Computed values

| Formula | Symmetry | System | Functional | Remark | Result | lab value |
|---|---|---|---|---|---|---|
| InGaAsBi | Pmm2 | +2.4% biaxial strain in the (100) plane | revTPSS | - | D(E) averaged from about 0.2 eV below to about 0.2 eV above EF 0.179 states/eV per atom | - |
| monoclinic NiPt₂CoSi₄ | Pm | - | WC | - | D(E) averaged from about 0.2 eV below to about 0.2 eV above EF 0.253 states/eV per atom | - |
| rhombohedral Hf₂Si₃C₃Sn₂ | R3m | - | r²SCAN | - | D(E) averaged from about 0.2 eV below to about 0.2 eV above EF 0.456 states/eV per atom | - |
| tetragonal Be₂LiSiGe | P4/nmm | -1.5% biaxial strain parallel to (001), zero out-of-plane strain | GGA-PBE | doubtful | D(E) averaged from about 0.2 eV below to about 0.2 eV above EF 0.205 states/eV per atom | - |
| cubic Pd₂LiAs | Fm3̄m | - | r²SCAN | - | D(E) averaged from about 0.2 eV below to about 0.2 eV above EF 0.488 states/eV per atom; Fermi velocity averaged over the Fermi surface 5.940 10⁵ m/s | - |
| antiperovskite GaNi₃C | - | - | GGA-PBE | - | D(E) averaged from about 0.2 eV below to about 0.2 eV above EF 0.476 states/eV per atom | - |
| rhombohedral silver antimony ditelluride | - | - | DFT-LDA | - | D(E) averaged from about 0.2 eV below to about 0.2 eV above EF 0.286 states/eV per atom; Fermi velocity averaged over the Fermi surface 7.497 10⁵ m/s | - |
| tetragonal NbBa₂BiO₆ | P4/mmm | - | GGA-PBE | - | D(E) averaged from about 0.2 eV below to about 0.2 eV above EF 0.116 states/eV per atom | - |
| SnGePb | Imm2 | - | SCAN | - | D(E) averaged from about 0.2 eV below to about 0.2 eV above EF 0.146 states/eV per atom | - |
| monoclinic NiMoSi₂ | P2₁ | - | GGA-PBE | - | D(E) averaged from about 0.2 eV below to about 0.2 eV above EF 0.395 states/eV per atom | - |
| cubic Fe₄ZrY | F4̄3m | - | r²SCAN | - | D(E) averaged from about 0.2 eV below to about 0.2 eV above EF 0.365 states/eV per atom; electron spin polarization in an energy window around EF -28.90 %; largest single-site spin moment (m_max) 2.327 Bohr magnetons | - |
| monoclinic NiCo₂Fe | C2/m | - | GGA-PBE | - | D(E) averaged from about 0.2 eV below to about 0.2 eV above EF 1.057 states/eV per atom; Fermi velocity averaged over the Fermi surface 2.700 10⁵ m/s; electron spin polarization in an energy window around EF -70.27 %; largest single-site spin moment (m_max) 2.612 Bohr magnetons | - |
| tetragonal VO₂ (vanadium(IV) oxide) | P4₂/mnm | in the NbO₂ lattice | r²SCAN | - | D(E) averaged from about 0.2 eV below to about 0.2 eV above EF 0.388 states/eV per atom; electron spin polarization in an energy window around EF 100 %; largest single-site spin moment (m_max) 1.180 Bohr magnetons | - |
| NbTi3Si2Ge2 | Pmmm | - | rSCAN | - | D(E) averaged from about 0.2 eV below to about 0.2 eV above EF 0.543 states/eV per atom | - |
| trigonal WNbS₃Se | P3m1 | ε_biax = +2.4% in the (0001) plane | GFN1-xTB (tight binding) | doubtful: the average over energy may be far from the value at the Fermi level itself, and can even change the other way | D(E) averaged from about 0.2 eV below to about 0.2 eV above EF 0.806 states/eV per atom | - |
| cubic PbInPtCd | F4̄3m | - | SCAN | - | D(E) averaged from about 0.2 eV below to about 0.2 eV above EF 0.504 states/eV per atom; Fermi velocity averaged over the Fermi surface 9.721 10⁵ m/s | - |
| hexagonal nickel monotelluride | - | -1% axial strain in the [0001] direction | r²SCAN | - | D(E) averaged from about 0.2 eV below to about 0.2 eV above EF 0.583 states/eV per atom | - |
| monoclinic PtNi | P2 | - | LDA (VWN) | - | D(E) averaged from about 0.2 eV below to about 0.2 eV above EF 1.687 states/eV per atom; electron spin polarization in an energy window around EF -53.94 %; largest single-site spin moment (m_max) 0.794 Bohr magnetons | Ni0.5Pt0.5 (alloy, Fm-3m): ordered moment 0.28 μB (for Ni, magnetic diffuse neutron scattering) |
| MnNi2Si | Fm-3m | - | GGA-PBE | - | D(E) averaged from about 0.2 eV below to about 0.2 eV above EF 0.685 states/eV per atom; Fermi velocity averaged over the Fermi surface 3.982 10⁵ m/s; electron spin polarization in an energy window around EF -29.25 %; largest single-site spin moment (m_max) 3.233 Bohr magnetons | - |
| rhombohedral CrPC | R3̄m | - | GGA-PBE | - | D(E) averaged from about 0.2 eV below to about 0.2 eV above EF 0.673 states/eV per atom | - |
| VTaC2 | R-3m | - | rSCAN | - | D(E) averaged from about 0.2 eV below to about 0.2 eV above EF 0.396 states/eV per atom; Fermi velocity averaged over the Fermi surface 5.028 10⁵ m/s | - |
| tetragonal PtPd | P4/mmm | in the NiPt lattice | GGA-PBE | - | D(E) averaged from about 0.2 eV below to about 0.2 eV above EF 1.322 states/eV per atom; Fermi velocity averaged over the Fermi surface 4.380 10⁵ m/s | - |
| monoclinic SnIn₄Ag₅ | Cm | - | PBEsol+D3 | - | D(E) averaged from about 0.2 eV below to about 0.2 eV above EF 0.340 states/eV per atom | - |
| monoclinic Ru₃CoGeSi₃ | Pm | - | WC | - | D(E) averaged from about 0.2 eV below to about 0.2 eV above EF 0.580 states/eV per atom; electron spin polarization in an energy window around EF -0.12 %; largest single-site spin moment (m_max) 0.374 Bohr magnetons | - |